{"compound": "CuPt-ordered GaP₀.₅As₀.₅", "method": "r2SCAN+D4", "energy of formation [eV/atom]": -0.5}
{"compound": "Ga₃Al₃P₅As", "space_group": "Pmm2, No. 25", "system": "-0.5% uniaxial strain along [100]", "method": "PBE", "lattice constant a [Å]": 3.904, "lattice constant b [Å]": 11.77, "lattice constant c [Å]": 5.544, "density [g/cm³]": 3.387, "mean distance to the nearest neighbour [Å]": 2.388, "shortest distance from Al to its first shell of neighbours [Å]": 2.375}
{"compound": "β-molybdenum disilicide", "method": "HSE06", "calculated band gap [eV]": 0.6}
{"compound": "AlGe₂TaO₆", "space_group": "P4/mmm, No. 123", "method": "PBEsol", "volume [Å³/atom]": 11}
{"compound": "PbTi₂NbO₆", "space_group": "R32, No. 155", "method": "vdW-DF-C09", "density of states within about 0.2 eV of the Fermi level [states/eV per atom]": 0.600, "largest spin moment on one atom [μB]": 0.000}
{"compound": "Sr₂VO₃F", "space_group": "P4/nmm, No. 129", "method": "PBE+U", "net moment [μB/atom]": 0.3}
{"compound": "NbSiC₂", "space_group": "P3m1, No. 156", "method": "PBE", "lowest optical phonon at the zone centre (negative if imaginary) [cm⁻¹]": 84.14}
{"compound": "IrBC", "space_group": "P63mc", "method": "PBE", "density [g/cm³]": 9.266, "mean distance to the nearest neighbour [Å]": 1.722, "lattice constant a [Å]": 2.699, "mean distance from the Ir site to its 14 nearest neighbours [Å]": 2.825}
{"compound": "Fe₃Ge", "space_group": "Pm3̄m, No. 221", "expt.": "saturation moment per atom = 1.65 μB (cubic L1_2 (ε1), 0 K)", "method": "LDA", "net moment [μB/atom]": 1.5}
{"compound": "chalcopyrite zinc silicon arsenide", "expt.": "smallest direct gap = 2.13 eV (chalcopyrite, 300 K, A transition, pseudodirect material)", "method": "WC", "calculated smallest direct gap [eV]": 1.034}
{"compound": "ThTc₂Si₂", "space_group": "I4/mmm, No. 139", "method": "optB86b-vdW", "density of states within about 0.2 eV of the Fermi level [states/eV per atom]": 0.990}
{"compound": "In₃GaAs₂Bi₂", "space_group": "R3m, No. 160", "method": "PBE", "volume [Å³/atom]": 33}
{"compound": "Mg₂CoO₃F", "space_group": "Pnma, No. 62", "method": "PBE+U", "largest spin moment on one atom [μB]": 2.970}
{"compound": "NbP", "space_group": "Fm-3m", "expt.": "NbP (non-centrosymmetric body-centred tetragonal (NbAs type), I41md): highest zone-centre phonon = 389.2 cm⁻¹ (single crystal, 300 K, polarized micro-Raman)", "method": "PBEsol", "remark": "without LO-TO splitting", "top optical phonon [cm-1]": 303}
{"compound": "Nb₂CoCuSn₂", "space_group": "P3m1, No. 156", "method": "r2SCAN", "density of states within about 0.2 eV of the Fermi level [states/eV per atom]": 0.703}
{"compound": "Zr3GeO8", "space_group": "Pmmm", "method": "r2SCAN", "calculated band gap [eV]": 1.6}
{"compound": "ordered Sc₀.₂₅Ga₀.₇₅N", "space_group": "Pm3̄m, No. 221", "method": "PBE", "volume [Å³/atom]": 10}
{"compound": "CsSn2Br5", "space_group": "I4/mcm", "expt.": "volume = 34.36 Å³/atom (diffraction)", "method": "PBE", "volume [Å³/atom]": 37}
{"compound": "SnSSe", "system": "2D form", "method": "RPBE", "remark": "doubtful", "electron affinity [eV]": 5.5}
{"compound": "InBN₂", "space_group": "Pmn2₁, No. 31", "method": "LDA", "calculated smallest direct gap [eV]": 1.198}
{"compound": "TiMo₂NbO₈", "space_group": "Cmm2, No. 35", "system": "on the lattice of TiV2NbO8", "method": "PBE", "density of states within about 0.4 eV of the Fermi level [states/eV per atom]": 0.389}
{"compound": "PbSiGe₂", "space_group": "P4̄m2, No. 115", "system": "+4.5% shear strain between [100] and [001]", "method": "rSCAN", "density of states within about 0.2 eV of the Fermi level [states/eV per atom]": 0.065}
{"compound": "Hf₃Si₃N₈", "space_group": "P6̄, No. 174", "method": "PBE", "energy of formation [eV/atom]": -1.1}
{"compound": "Rb2Te", "space_group": "Fm-3m", "system": "on the lattice of K2Te", "expt.": "unstrained Rb2Te (phase not stated): band gap = 3.3 eV", "method": "PBE0@PBE", "calculated band gap [eV]": 3.6}